First-principles data

Compound	Space group	measured	Functional	Remark	Result
AgMn(SeO3)2	#14	-	DFT-r2SCAN	-	largest site-resolved magnetic moment 3.32 Bohr magnetons; μ_0M_s 0.00 T; energy of the lowest non-ferromagnetic order relative to the ferromagnetic state -7 meV per magnetic atom
MgNi2Bi4	Fmmm	-	r2SCAN+rVV10	-	formation energy from the elements -0.10 eV/atom
TiSb2	#140	-	r2SCAN+rVV10	-	density 7.53 g/cc; energy relative to competing phases -50 meV/atom; E_coh per atom 3.95 eV/atom; total density of states (TDOS) at EF 0.18 per eV per atom
Rb2Mn2O3(SeO4)2	#146	-	r2SCAN+U	-	atomic volume 16.3 Å³/atom
NaCuMn2O6	#8	-	r2SCAN+rVV10	-	calculated bandgap energy 1.46 eV
SmTaON2	#19	-	DFT-PBE	4f levels left out	calculated smallest direct band-gap energy Eg,dir 1.43 eV
defect chalcopyrite CdGa2S4	-	-	DFT-PBE	-	magnetic moment 0.00 μ_B/atom
VO2(R)	-	volume = 9.77 Å³/atom (diffraction)	r2SCAN+U+rVV10	-	atomic volume 9.8 Å³/atom